Task: estimate the DFT-r2SCAN result for a Sb substitutional on Pb (Sb_Pb) in Cd3 Pb1 S1 Se3 in Pmm2, no. 25 (1/4 substitution).
Answer: mean distance from the doped site to its 4 nearest neighbours 2.989 Å and change in volume per atom -2.733 %

Task: estimate the DFT-HSE06 result for the (001) surface of ScMnGe in I4/mmm (6.7 Å film).
Answer: calculated band gap 0.00 eV

Q: What does SG4 give for a (001)-oriented slab of Mg1 Se3 Y2 (~9 Å thick, indexed on the ordered crystal's axes)?
A: The density of states within about 0.2 eV of the Fermi level is 0.533 states/eV per atom.

Q: What does DFT-HSE06 give for a Sn substitutional on Al (Sn_Al) (site 6 of 7) in Al7 As2 P5 in Cm, no. 8 (1/21 substitution) (remark: doubtful: it includes the strain energy of another functional's geometry)?
A: The substitution energy is 2.50 eV.

Task: estimate the DFT-r2SCAN result for the (11-20) surface of CsScS2 in P63/mmc (5.7 Å film).
Answer: electron affinity 2.21 eV

Q: What does DFT-r2SCAN give for Ba1 O8 Ti1 V2 in C2/m, no. 12 (remark: without LO-TO splitting)?
A: The highest zone-center phonon is 964 cm⁻¹.

Q: What does DFT-r2SCAN give for the (1 0 0) Ni1 O3 Tl1 surface in Pnma, no. 62 (slab thickness = 8.0 Å)?
A: The magnetic moment is 0.20 μB per atom.

Q: What does DFT-r2SCAN give for a P substitutional on O (P_O) (2-fold site) in hexagonal KLiSO4 (1/24 substitution)?
A: The substitution energy is 6.06 eV.

Task: estimate the LAK result for Au4 Ge1 P10 in R3m, no. 160.
Answer: density of states within about 0.4 eV of the Fermi level 0.103 states/eV per atom

Task: estimate the AM05 result for rutile GeO2 in P42/mnm, no. 136.
Answer: calculated widest gap near the Fermi level 1.808 eV and calculated gap between filled and empty levels 1.808 eV
Experiment gives it a band gap of 4.68 eV (rutile, 10 K, optical absorption).

Q: What does GW (G0W0 from r2SCAN) give for the (1 1 0) delta-LiAlO2 surface (slab thickness = 6.9 Å) (remark: doubtful)?
A: The calculated smallest direct gap is 6.573 eV.

Task: estimate the DFT-PBEsol result for Au1 Fe1 O6 Sr2 in R-3, no. 148 (remark: not the ground state; doubtful).
Answer: lowest optical phonon at the zone centre (negative if imaginary) 30.29 cm⁻¹

Task: estimate the DFT-r2SCAN result for Sc2Rh4ZnAgB in I4mm.
Answer: bulk modulus 167 GPa

Task: estimate the DFT-HSE06 result for a Mo substitutional on Zr (Mo_Zr) (3-fold site) in Zr3C2Sn MAX phase (1/18 substitution).
Answer: density of states within about 0.4 eV of the Fermi level 0.283 states/eV per atom

Task: estimate the DFT-PBEsol result for the neutral Ca self-interstitial (Ca_i) in Al1 Ca2 Rh3 Si4 in P-4m2, no. 115 (30-atom cell, μi = μi(pure element)).
Answer: formation energy 3.04 eV

Task: estimate the DFT-HSE06 result for Be1 Mg1 Te3 Zn1 in P3m1, no. 156.
Answer: formation energy -0.66 eV per atom